Simulation summary

ScTiN₂ [P4/mmm, No. 123], at p = 15 GPa | r²SCAN (remark: without LO-TO splitting) | highest-frequency Γ mode without LO–TO splitting: 652 cm-1
wurtzite MgO [P63mc] | MACE-MPA-0 (machine-learned potential) | lowest zone-center optical phonon frequency (negative if imaginary): 179.7 cm-1
VNbCN [R3m], -0.8% biaxial strain in the (0001) plane | r²SCAN | volume: 9.9 A^3/atom
Ti₂WRu₃ [Cmmm, No. 65], -0.5% [100] uniaxial strain | GGA-PBE | DOS near EF (about ±0.2 eV): 1.015 states/eV per atom | E_strained − E_unstrained: 0.323 meV atom⁻¹ | uniaxial stress (tension positive): -1.079 GPa
Bi₂TeO₆ [R3̄, No. 148] | MACE-MPA-0 (machine-learned potential) | volume: 16.4 A^3/atom
Ag2CuSn [Pmm2] | LAK | DOS near EF (about ±0.2 eV): 0.257 states/eV per atom
PtPdCo₂Si₄ [Pm, No. 6] | optB86b-vdW (remark: doubtful: it includes the strain energy of another functional's geometry) | formation energy: -0.59 eV atom⁻¹
wurtzite GaP [P63mc], -0.75% biaxial strain in the (0001) plane | r²SCAN | lattice parameter a: 3.813 Å | cell parameter along the c axis: 6.354 Å | volumetric mass density: 4.180 g/cc | nearest-neighbor distance averaged over all atoms: 2.346 Å | minimum first-shell distance around Ga: 2.346 Å | first-shell Ga bond distance (max.): 2.366 Å; vs experiment: GaP (P63mc): a = 3.842, c = 6.335 Å (nanostructure, synchrotron X-ray diffraction); unstrained GaP (cubic -43m, F-43m): density = 4130 kg/m³, or 4.13 g/cm³
ScB₂N₃ [Amm2, No. 38], in the unit cell of AlB₂N₃ | optB88-vdW | theoretical smallest direct gap: 0.727 eV
ordered PbZr₀.₅Ti₀.₅O₃ [P4mm, No. 99] | PBEsol+U | relative energy E_rel (reference: Pmm2 structure): -8.92 meV atom⁻¹
molybdenum monocarbide [P6₃mc, No. 186] | r²SCAN | formation energy: 0.07 eV atom⁻¹; vs experiment: MoC (phase not stated): formation enthalpy = -8.368 kJ/mol (298 K)
ordered Cd₀.₅Zn₀.₅Te [P3m1, No. 156] | DFT-LDA | volume: 30.0 A^3/atom
ordered Cd₀.₅Zn₀.₅SnO₃ [R3, No. 146], -2.4% (0001) biaxial strain | GGA-PBE | theoretical smallest direct gap: 1.306 eV
high cristobalite (silica), -1.2% [111] uniaxial strain | Vashishta (force field) | volume: 17.1 A^3/atom; vs experiment: unstrained SiO2 (Fd-3m): volume = 15.04 Å³/atom (diffraction)
C54 TiSi2 [Fddd], +2% uniaxial strain along [001], other dimensions held | GGA-PBEsol | DOS near EF (about ±0.2 eV): 0.380 states/eV per atom | E_strained − E_unstrained: 6.714 meV atom⁻¹ | uniaxial stress (tension positive): 8.019 GPa
HfZr₂S₆ [P3̄m1, No. 164] | r²SCAN (remark: doubtful: it includes the strain energy of another functional's geometry) | formation energy: -1.48 eV atom⁻¹